When InCu4Sb in F-43m is calculated with DFT-PBEsol, the formation energy from the elements is 0.1 eV atom⁻¹. When CaPd2SnSi in I4mm is calculated with DFT-HSE06, the volume is 20 Å³/atom. We ran WC on hexagonal WC in P-6m2 and found that its calculated band-gap energy is 0.0 eV. In the lab, it shows a band gap of 0 eV (a metal, no gap). When SnNiBa in C2/m is calculated with DFT-r2SCAN, the volume is 28 Å³/atom. We ran DFT-HSE06 on InGdO3 in P3m1 (1 + 1 superlattice) and found that its magnetic moment per atom is 1.4 μB/atom. When L11 AgPt is calculated with RPA@r2SCAN, the formation energy from the elements is -0.1 eV atom⁻¹. We ran DFT (LDA) on cubic Laves phase Al2La and found that its calculated band-gap energy is 0.0 eV. As measured, it has a band gap of 0 eV (a metal, no gap). We ran DFT-PBEsol on Ru2CoNi2Al3 in R3m and found that its mean density of states in a window of roughly ±0.4 eV centred on EF is 0.764 states/eV per atom, its spin polarization near EF is -36.88 % and its maximum site-projected spin moment is 1.675 Bohr magnetons. We ran GLLB-SC on PtGeSe in P213 and found that its orientationally averaged effective hole mass (harmonic average) is 0.261 m₀. We ran DFT (LDA) on Ga7MgSr2 in P-4m2 and found that its calculated band-gap energy is 0.0 eV. We ran DFT-HSE06 on IrCoLiSi in F-43m (1 + 1 superlattice) and found that its formation energy from the elements is -0.5 eV atom⁻¹. When GdYRu2Pd2 in Pmma (2 + 2 superlattice) is calculated with PET-OMat-S (machine-learned potential), the Hill shear modulus is 51.85 GPa, the polycrystalline Young's modulus (Hill) is 137.9 GPa, the Poisson's ratio (Voigt–Reuss–Hill average) is 0.330, the longitudinal sound speed in the polycrystalline material is 4.549 km/s, the polycrystalline transverse sound velocity is 2.290 km/s and the θD from the mean sound velocity is 289.0 K. When SnNbAs in P4/nmm is calculated with DFT-r2SCAN, the mean density of states in a window of roughly ±0.4 eV centred on EF is 0.314 states/eV per atom. When W6MoNb in Pmmm (1 + 1 superlattice) is calculated with PET-OMat-S (machine-learned potential), the formation energy from the elements is 0.0 eV atom⁻¹. When YLuH2ClI3 in P3m1 (2 + 2 superlattice) is calculated with rVV10, the volume is 25 Å³/atom. When Al2InNP2 in P3m1 is calculated with EV93, the orientationally averaged effective hole mass (harmonic average) is 0.340 m₀ and the median energy of optical excitations is 5.092 eV. When Cu2Pd3 in R-3m is calculated with HISS, the calculated band-gap energy is 0.0 eV. We ran SCAN+rVV10 on ordered LaAuAl0.5In0.5Ga2 in Pmm2 (1 + 1 superlattice) and found that its mean density of states in a window of roughly ±0.4 eV centred on EF is 0.273 states/eV per atom. We ran PBEsol+DMFT on V2CGe MAX phase and found that its largest screened d-shell local moment in the paramagnetic phase is 0.172 Bohr magnetons, its maximum instantaneous local moment of a d shell is 1.788 Bohr magnetons and its effective mass enhancement is 1.193. When Ca4Pt4ZnCd in Pmmn (2 + 2 superlattice) is calculated with DFT-HSE06, the calculated band-gap energy is 0.0 eV. We ran MS2 on CdTe in P63/mmc and found that its mean density of states in a window of roughly ±0.4 eV centred on EF is 0.272 states/eV per atom. We ran DFT-PBEsol on Ag2AlFeCl6I2 in P1 (1 + 1 superlattice) and found that its formation energy from the elements is -0.8 eV atom⁻¹. When Ni2VHfGe2 in Pmm2 (2 + 2 superlattice) is calculated with DFT-r2SCAN, the volume is 14 Å³/atom. We ran DFT-PBEsol on AlMgB4 in P6/mmm (1 + 1 superlattice) and found that its calculated band-gap energy is 0.0 eV. Measurements on AlMgB4 (phase not stated) find a band gap of 0 eV (a metal, no gap). We ran PBEsol+DMFT on Ni2TeS6 in P-31m and found that its largest screened d-shell local moment in the paramagnetic phase is 0.181 Bohr magnetons, its maximum instantaneous local moment of a d shell is 1.128 Bohr magnetons and its effective mass enhancement is 1.236. When ZnCdGa2O5 in R3m (1 + 1 superlattice) is calculated with DFT-PBEsol, the formation energy from the elements is -1.6 eV atom⁻¹. When NbHfSi in Ima2 is calculated with TM, the mean density of states in a window of roughly ±0.4 eV centred on EF is 0.557 states/eV per atom. When Ta4VW in Pmmm (2 + 2 superlattice) is calculated with PET-OMAD-S (machine-learned potential), the formation energy from the elements is 0.0 eV atom⁻¹. We ran DFT-r2SCAN on B2 AlRh and found that its lattice parameter a is 2.977 angstrom, its mass per unit volume is 8.172 g/cm^3, its mean distance to the closest neighbouring atom is 2.578 angstrom and its average distance from Al to its 8 nearest neighbors is 2.578 angstrom. In experiments on it, a = 2.986 Å (CsCl type) and the density is 8.1 g/cm³ (X-ray). When ReMnNd2Ge2 in P-4m2 (1 + 1 superlattice) is calculated with DFT-PBEsol, the spin polarization near EF is 68.32 % and the maximum site-projected spin moment is 3.132 Bohr magnetons. We ran optB86b-vdW on InCuAu3 in P3m1 and found that its mean density of states in a window of roughly ±0.4 eV centred on EF is 0.345 states/eV per atom. We ran DFT-r2SCAN on Zn4EuBaSi3Ge in Amm2 (1 + 1 superlattice) and found that its volume is 20 Å³/atom.